First-principles data

Calculations on Al2AgMg6 (space group P-62m, hexagonal) with r²SCAN yield an elastic shear modulus of 24.8 GPa, a tensile modulus of 64.2 GPa, a lateral contraction ratio ν of 0.30, a crystal density of 2.83 g/cm3, a bulk modulus B of 51.6 GPa and a universal elastic anisotropy index of 0.29. Calculations on double perovskite TaCrCa2O6 with HSE yield a calculated band gap E_g of 4.18 eV. Calculations on RuScP (space group P-62m, hexagonal) with r²SCAN yield a wavelength at the reflectance minimum of 690 nm and a reflectance at the dip of 44 %. With r²SCAN+rVV10, we obtain for K3TlCl6 (space group P21/c) an elastic modulus c11 of 22.0 GPa, an elastic modulus c12 of 17.7 GPa, an elastic modulus c13 of 11.4 GPa, an elastic modulus c22 of 38.1 GPa, an elastic modulus c23 of 12.9 GPa and an elastic modulus c33 of 33.1 GPa. With r²SCAN, we obtain for BaPd5Sb2 (space group Immm) a product of resistivity and electron mean free path along the least favourable axis of 32.2 ×10⁻¹⁶ Ω m². Calculations on Nb10Ge6C (space group P-31m, trigonal) with r²SCAN yield a bulk elastic modulus of 197 GPa. Calculations on RbHPo (space group Amm2, orthorhombic) with r²SCAN+rVV10 yield an interband imaginary permittivity ε″ at 3 eV of 0.26 and an interband imaginary permittivity ε″ at 5 eV of 6.1. With r²SCAN, we obtain for Al2NiTi (space group P4/mmm, tetragonal) an intraband plasma frequency of 3.82 eV, a Fermi velocity v_F (rms) of 4.23 ×10⁵ m/s, a resistivity–mean free path product (ρλ) of 15.4 ×10⁻¹⁶ Ω m², an ω_p,min of 2.71 eV, a maximum Drude plasma frequency of 4.27 eV and a ρλ along the most favorable axis of 12.8 ×10⁻¹⁶ Ω m². Calculations on Ba4SiAs4 (space group P42/nmc) with HSE yield a calculated band gap E_g of 0.87 eV. Calculations on La2CuSbS5 (space group Ima2) with r²SCAN yield an elastic modulus c44 of 34.9 GPa, an elastic modulus c55 of 42.1 GPa and an elastic modulus c66 of 46.2 GPa. Calculations on NpLa3Tl3S8 (space group R-3m, rhombohedral) with r²SCAN+rVV10 yield a 6d-projected electron count per Np site in the occupied bands of 2.3, a 5f-projected electron count per Np site in the occupied bands of 3.9, a centre of gravity of the occupied Np 5f states with respect to the top of the valence band of -0.68 eV, a 3p-projected electron count per S site in the occupied bands of 4.6 and a centre of gravity of the occupied S 3p states with respect to the top of the valence band of -1.93 eV. Calculations on CeLa2K3O6 (space group C2/m, monoclinic) with r²SCAN+U yield a splitting between the top valence band and the next same-spin band of 2.92 eV and a splitting between the highest spin-up and highest spin-down valence states of 2.95 eV. With HSE, we obtain for tin telluride (space group R3m, rhombohedral) a calculated E_g^dir of 0.34 eV, a calculated energy gap including spin-orbit interaction of 0.18 eV and a calculated SOC-corrected minimum direct gap of 0.18 eV. Experimentally, SnTe (phase not stated) has a band gap of 0.3 eV (4 K, approximate). Experimentally, SnTe (rock salt, Fm-3m) has a band gap of 0.18 eV. With r²SCAN, we obtain for Sc3Al (space group P63/mmc) an average Bader volume per Sc atom of 15.8 Å³ and an average Bader volume per Al atom of 36.8 Å³. With r²SCAN+rVV10, we obtain for C4H5DyN2O7S (space group P21/c, monoclinic) an effective mass of electrons in the [10−1] direction of 7.9 m₀, an effective mass of electrons at an angle of 6° to [101] of 12 m₀ and a m_e*[010] of 23 m₀. Calculations on Sr3GaRhO6 (space group R-3c) with r²SCAN yield an energy separation ΔE to the next valence band of 0.00 eV.